Calculated properties

PBEsol run on Al4InScN6 (space group Cm) finished: effective mass of electrons = 0.31 m₀
LDA run on ZnSn2O3, sheet finished: effective mass of electrons = 0.51 m₀
PBE+U run on Ta3SbO10 (space group Pmm2) finished: effective mass of electrons = 0.63 m₀
mBJ run on ordered K0.5Li0.5TaO3 (space group R3) finished: effective mass of electrons = 0.80 m₀
PBE run on ZrPbBa2O6 (space group P4/mmm) finished: effective mass of electrons = 0.30 m₀
PW91 run on NbCu2KSe4 (space group Ama2), -2.4% (001) biaxial strain (remark: doubtful) finished: effective mass of electrons = 1.87 m₀
PBE+D3(BJ) run on 3R-indium(II) selenide (remark: doubtful: the gap is so narrow that the bands may be inverted) finished: effective mass of electrons = 0.06 m₀ [measured: electron mass 0.138 m_e (gamma polytype, rhombohedral, in the basal plane, cyclotron mass measurement)]
PBEsol run on ordered Si0.5Ge0.5 (space group Cm), sheared by +3% between the [010] and [001] axes finished: effective mass of electrons = 0.27 m₀
r2SCAN run on monoclinic disilver carbonate finished: effective mass of electrons = 0.72 m₀
PBEsol run on cubic yttrium(III) oxide finished: effective mass of electrons = 0.52 m₀
LDA run on wurtzite-derived magnesium germanium nitride, -3% (001) biaxial strain finished: effective mass of electrons = 0.28 m₀
LDA run on SnPBr (space group P3m1) finished: effective mass of electrons = 0.39 m₀
PBEsol run on SiO2 (space group C2/c), +0.8% uniaxial strain along [001] finished: effective mass of electrons = 0.55 m₀ [measured: SiO2 (amorphous): electron mass 0.5 m_e (film, tunnelling effective mass, thermally grown thin oxide, Fowler-Nordheim tunnelling)]
PBE+D3(BJ) run on ordered MoSe0.5Te1.5 (space group P3m1), +1.5% biaxial strain parallel to (0001), zero out-of-plane strain (remark: doubtful) finished: effective mass of electrons = 0.53 m₀
PBE+D3(BJ) run on Mg2CaHgO4 (space group R3m) finished: effective mass of electrons = 0.36 m₀
LDA run on rock-salt lithium chloride finished: effective mass of electrons = 0.46 m₀